DFT results

Ta6As5P [P-62m] / r²SCAN / average volume per atom: 17 Å³ per atom
Y3PdZn3Si2 [P-62m] / GGA-PBEsol / average volume per atom: 19 Å³ per atom
Ca2SiO4 [Fddd] / r2SCAN+D4 / average volume per atom: 13 Å³ per atom; vs experiment: Ca2SiO4 (P21/c): volume = 12.24 Å³/atom (diffraction)
HfZrRu2Bi2 [P-4m2] / HSE / average volume per atom: 22 Å³ per atom
LaRhSiN [P4/nmm] / r2SCAN-L / average volume per atom: 17 Å³ per atom
stannite-type Cu2HgGeS4 / optPBE-vdW / average volume per atom: 21 Å³ per atom; vs experiment: volume = 19.84 Å³/atom (diffraction)
TiNH [F-43m] / B1WC / average volume per atom: 8 Å³ per atom
rhombohedral LaFeO3, -1% uniaxial strain along [0001] / GGA-PBEsol (remark: doubtful) / average volume per atom: 11 Å³ per atom; vs experiment: unstrained LaFeO3 (Pnma): volume = 12.11 Å³/atom (diffraction)